[MEAM (force field)] W7Ni6 (space group R-3m, No. 166): frequency of the lowest Γ-point optical mode (negative values denote imaginary frequencies) = 163.5 cm-1
[DFT-HSE06] RbAuCl4 (space group C2/c), Se substituting for Cl (4-fold site), 1 in 24: computed largest Eg near the Fermi energy = 1.904 eV, computed energy gap between occupied and unoccupied states = 1.904 eV, net spin magnetic moment per cell = 1 Bohr magnetons, highest spin moment of any atom = 0.575 Bohr magnetons [observed: undoped RbAuCl4 (layered ABX4 type, monoclinic, C2/c): optical gap = 2.37 eV (powder absorption spectroscopy)]
[DFT-r2SCAN] InAl4AsSb3P (space group Cm, No. 8): hole effective mass (harmonic mean over directions) = 0.298 m_e, E_mix (ref. InAl4AsSb4 and InAl4AsP4, both Imm2) = 32.07 meV/atom
[DFT (LDA)] Cu3Au-type TiPt3, Be atom occupying a Pt lattice site (Be_Pt), site fraction 1/24 (remark: doubtful: it includes the strain energy of another functional's geometry): ΔE_sub = 1.04 eV
[DFT-r2SCAN] NiBiAsO5 (space group P-1), neutral Bi vacancy, 32-atom cell, from the pure elements: energy of formation = 5.59 eV
[DFT-PBEsol] TiMnRuSn (space group F-43m, No. 216), Co atom occupying a Mn lattice site (Co_Mn), site fraction 1/8: lattice constant a = 6.140 angstrom, ⟨dNN⟩ (dopant site, 8-fold coordination) = 2.664 angstrom, volume change per atom = -0.308 %
[r2SCAN+rVV10] Mg2HgZn3Te6 (space group P3m1): computed largest Eg near the Fermi energy = 0.990 eV, computed energy gap between occupied and unoccupied states = 0.990 eV
[PET-OMat-S (machine-learned potential)] Mg3ZnIn (space group C2/m): volume per atom = 21.3 Å^3/atom
[DD-r2SCANH] Cd8Se5Te3 (space group P3m1, No. 156): computed largest Eg near the Fermi energy = 1.280 eV, computed energy gap between occupied and unoccupied states = 1.280 eV
[DFT-PBEsol] CdMg2O3 (space group Cmc21): formation energy per atom = -2.14 eV/atom
[MEAM (force field)] Cr4Fe (space group C2/m), (001) surface, 9.5 Å film: surface formation energy = 2.39 J/m2
[DFT-r2SCAN] (110)-oriented FeAlO4 surface (space group I4_1md, No. 109), 8.7 Å thin film (remark: not the ground state): ionisation energy = 7.93 eV
[DFT-r2SCAN] Ga6AlAsSb6 (space group R3m, No. 160), neutral Ga vacancy (V_Ga) (site 6 of 6), 42-atom supercell: near-Fermi-level density of states (DOS, window half-width ≈ 0.4 eV) = 0.182 states/eV per atom
[DFT-HSE06] TaCoNi2, thin (100)-oriented layer, approx. thickness 7 Å, Fe instead of the outermost Co: net magnetic moment μ = 0.45 μ_B/atom
[r2SCAN+SOC] Ba2Mg4Sn3Sb (space group P-4m2, No. 115), Si atom occupying a Sb lattice site (Si_Sb), site fraction 1/4 (remark: doubtful: it includes the strain energy of another functional's geometry): ΔE_sub = 1.21 eV
[vdW-DF-C09] Y6Ge2Se3S (space group P-1, No. 2), neutral Y vacancy (V_Y) (next to 2 Ge, 1 S and 3 Se), 36-atom cell, μi = μi(pure element) (remark: doubtful: it includes the strain energy of another functional's geometry): energy of formation = 3.50 eV
[DFT-PBEsol] Zr3Ir2RhIn3 (space group P-62m, No. 189): computed electronic band gap = 0.00 eV
[DFT-HSE06] wolframite-type ScNbO4, Ta atom occupying a Sc lattice site (Ta_Sc), site fraction 1/4: computed largest Eg near the Fermi energy = 3.305 eV, computed energy gap between occupied and unoccupied states = 1.355 eV, net spin magnetic moment per cell = 2 Bohr magnetons, highest spin moment of any atom = 0.530 Bohr magnetons [observed: undoped ScNbO4 (monoclinic wolframite-type, P2/c): band gap = 4.8 eV (powder, UV-vis diffuse reflectance)]
[DFT-PBEsol] B1 PuS: net magnetic moment μ = 2.74 μ_B/atom
[DFT (LDA)] Ag2CdGeS4 (space group Pmn2_1, No. 31), vanadium atom occupying an Ag lattice site, site fraction 1/8 (remark: doubtful: it includes the strain energy of another functional's geometry): ΔE_sub = 0.64 eV
[DFT-r2SCAN] (010)-oriented Ag2CdSiSSe3 surface (space group Cm, No. 8), 4.1 Å thin film: ionisation energy = 5.70 eV
[optPBE-vdW] LaScPd2Ga2, (10-10) film, about 12 Å thick, with In for the outermost Ga: near-Fermi-level density of states (DOS, window half-width ≈ 0.2 eV) = 0.788 states/eV per atom
[DFT (LDA)] UPt (space group Cmcm), (001) surface, 9.9 Å film: near-Fermi-level density of states (DOS, window half-width ≈ 0.2 eV) = 2.525 states/eV per atom, near-EF spin polarization = 41.49 %, highest spin moment of any atom = 1.509 Bohr magnetons
[DFT-PBEsol] KMgSbBr5Cl (space group P1, No. 1): B0 = 13 GPa
[DFT-r2SCAN] SrGeTeO6 (space group P312), (11-20) surface, 7.6 Å film: surface formation energy = 1.32 J/m2
[LAK] D0c Pt3Al: near-Fermi-level density of states (DOS, window half-width ≈ 0.4 eV) = 0.478 states/eV per atom
[vdW-DF-cx] Sc6WSb2 (space group P31m, No. 157), Y atom occupying a Sc lattice site (Y_Sc) (11-fold site), site fraction 1/18 (remark: doubtful: it includes the strain energy of another functional's geometry): ΔE_sub = -0.20 eV
[DFT-HSE06] TlCdFBr2 (space group P21/m): computed electronic band gap = 4.21 eV
[DFT-HSE06] (11-20)-oriented Sr3Bi2 surface (space group P-3m1, No. 164), 14.1 Å thin film: computed smallest direct gap = 0.505 eV
[DFT-r2SCAN] Al2Ga2PAs2Sb (space group P1, No. 1): computed electronic band gap = 1.29 eV
[SevenNet-0 (machine-learned potential)] kesterite-type Cu2ZnSnS4, Rh atom occupying a Zn lattice site (Rh_Zn), site fraction 1/4: ΔE_sub = 0.98 eV
[DFT-r2SCAN] Zr2TaNb3N2 (space group Imma, No. 74): near-Fermi-level density of states (DOS, window half-width ≈ 0.4 eV) = 0.680 states/eV per atom, E_mix (ref. ZrNb2N and ZrTa2N, both P4/nmm) = -0.134 meV/atom